First-principles data

According to PBEsol, AlB2-type MgB2 (space group P6/mmm) has a bulk elastic modulus of 152 GPa. As measured, it has a bulk modulus of 143.9 GPa (ceramic, resonant ultrasound spectroscopy).

At the r2SCAN level, Mg4SiS6 (space group Cc) shows a bulk elastic modulus of 41 GPa.

At the r2SCAN+rVV10 level, Al3BC3 (space group P63/mmc) shows a bulk elastic modulus of 161 GPa. Measurements on Al3BC3 (phase not stated) find a bulk modulus of 123 GPa (ceramic).

At the r2SCAN level, MnFe6Ga6 (space group Immm) shows a bulk elastic modulus of 132 GPa.

According to PBEsol, CoScTe (space group F-43m) has a bulk elastic modulus of 125 GPa.

At the r2SCAN level, SrZrSe3 (space group Pnma) shows a bulk elastic modulus of 49 GPa.

According to r2SCAN+rVV10, CuPt-ordered Ga2AsP (space group R3m) has a bulk elastic modulus of 82 GPa.

According to r2SCAN, Ba3TaAs3O (space group Pnma) has a bulk elastic modulus of 41 GPa.